Simulation summary

crystal	symmetry	case	experiment	method	remark	electron work function [eV]
tetragonal iron selenide (FeSe)	P4/nmm	sheet, number of layers: 3	FeSe (P4/nmm): work function = 5.05 eV (on the (001) face, by laser photoemission, on a cleaved crystal)	DFT (LDA)	doubtful	4.60
ThCd2	-	(11-20) film, about 8 Å thick	-	DFT-r2SCAN	-	4.04
rhombohedral RhCo	R-3m	(10-10) surface plane, d_slab = 6.1 Å	-	DFT-PBE	-	4.62
indium (In)	-	(0001) film, thickness of about 14 Å, with substitution of the outermost In by Bi	-	DFT-PBE	-	3.92